{"compound": "ordered Hf0.5Ti0.5O2", "space_group": "Pc, No. 7", "system": "(010) slab, 10.5 Å film", "method": "GGA-PBEsol", "conduction band minimum below the vacuum level [eV]": 4.8}
{"compound": "MgScAlO4", "space_group": "R3m, No. 160", "system": "Cd_Al defect, 1 in 4", "method": "r²SCAN", "theoretical largest Eg near the Fermi energy [eV]": 3.770, "theoretical highest occupied to lowest unoccupied eigenvalue gap [eV]": 0.059}
{"compound": "LiBeAs", "space_group": "P4/nmm, No. 129", "system": "V_As^{0} defect, 48-atom cell", "method": "AM05", "remark": "doubtful", "total magnetic moment per cell [μB]": 0.099, "highest spin moment of any atom [μB]": 0.017}
{"compound": "titanium(III) nitride", "system": "(001) slab, 12.8 Å film", "method": "GGA-PBE", "density of states N(E) averaged over approximately EF ± 0.2 eV [states/eV per atom]": 0.372}
{"compound": "ordered Sn0.75Ge0.25Te0.25S0.75Se", "system": "two-dimensional crystal", "method": "DFT-LDA", "ionization potential (IP) [eV]": 6.0}
{"compound": "Ga3Al2P4As", "space_group": "Imm2", "system": "(100) surface, 3.9 Å film", "method": "GGA-PBE", "specific surface energy [J/m^2]": 0.6}
{"compound": "CoWP", "space_group": "Pnma, No. 62", "method": "PET-OMat-S (machine-learned potential)", "E_form [eV per atom]": -0.4}
{"compound": "SnSSe", "space_group": "C2/m, No. 12", "system": "two-dimensional crystal, 2 layers", "method": "rev-vdW-DF2", "conduction band minimum below the vacuum level [eV]": 5.5}
{"compound": "vacancy-ordered double perovskite Cs2TeCl6", "space_group": "Fm-3m", "system": "(111) surface, 18.1 Å film", "method": "revTPSS", "remark": "doubtful: it includes the strain energy of another functional's geometry", "specific surface energy [J/m^2]": 0.0}
{"compound": "ordered GaAs0.25Sb0.75", "space_group": "R3m, No. 160", "system": "Si_Ga defect (site 3 of 4), 25% Si", "method": "PBE+D2", "density of states N(E) averaged over approximately EF ± 0.4 eV [states/eV per atom]": 0.250}
{"compound": "Si5C3Ge2", "space_group": "Cm, No. 8", "system": "Ga_Si defect (site 5 of 5), 6.67% Ga", "method": "r²SCAN", "unit cell dimension a [Å]": 11.66, "cell length b [Å]": 3.224, "c [Å]": 8.477, "relative change in volume per atom [%]": -0.545}
{"compound": "ordered Sb2Se0.5Te2.5", "space_group": "P1, No. 1", "method": "PBE+D3(BJ)", "theoretical highest occupied to lowest unoccupied eigenvalue gap [eV]": 0.147}
{"compound": "pyrochlore indium digermanate", "system": "V_Ge^{0} defect, 44-atom cell", "method": "r²SCAN", "total magnetic moment per cell [μB]": 4, "highest spin moment of any atom [μB]": 0.576}
{"compound": "ZrPtSi", "space_group": "F-43m, No. 216", "system": "(110) slab, 8.6 Å film", "method": "DFT-LDA", "remark": "doubtful: it includes the strain energy of another functional's geometry", "specific surface energy [J/m^2]": 2.3}
{"compound": "ordered In0.75Ga0.25N", "space_group": "R3m, No. 160", "system": "V_N^{0} defect (site 1 of 4), 32-atom cell, from the pure elements", "method": "GGA-PBEsol", "formation energy E_f [eV]": 1.3}
{"compound": "Ga8P5N3", "space_group": "I4/mmm", "method": "GGA-PBE", "remark": "doubtful: the cell and its end members may not have kept one structure", "mixing energy relative to GaN and GaP in the Fm-3m structure [meV per atom]": 273.6}
{"compound": "SiO2", "space_group": "P6222", "method": "MACE-MPA-0+D3(BJ) (machine-learned potential)", "volume per atom [Å³ per atom]": 14, "experiment": "volume 13.23 Å³/atom (diffraction)"}
{"compound": "CuInSnO4", "space_group": "Imma, No. 74", "method": "DFT-LDA", "volume per atom [Å³ per atom]": 12}
{"compound": "rock-salt SiC", "space_group": "Fm-3m", "system": "N substituting for C, 1 in 27", "method": "GGA-PBEsol", "remark": "doubtful", "density of states N(E) averaged over approximately EF ± 0.4 eV [states/eV per atom]": 0.087}
{"compound": "SnSi3", "space_group": "P2/m", "system": "(100) surface, 17.1 Å film, hydrogen-capped", "method": "DFT-LDA", "theoretical Eg (direct) [eV]": 0.358}
{"compound": "GaScO3", "space_group": "R-3, No. 148", "method": "GGA-PBEsol", "Hill-averaged shear modulus GH [GPa]": 82.10, "modulus of elasticity (Hill average) [GPa]": 216.8, "C11 [GPa]": 340.4, "C12 [GPa]": 174.5, "C13 [GPa]": 126.5, "C33 [GPa]": 291.2}
{"compound": "CoCuAl2", "space_group": "Cmme", "system": "(110) surface, 8.5 Å film", "method": "GGA-PBE", "specific surface energy [J/m^2]": 1.5}
{"compound": "ordered Zn0.5Cd0.5S", "space_group": "P-4m2, No. 115", "method": "PBEsol+D3(BJ)", "volume per atom [Å³ per atom]": 21}
{"compound": "GeI2", "space_group": "R-3m", "system": "sheet, 1 layer", "method": "rev-vdW-DF2", "conduction band minimum below the vacuum level [eV]": 3.9}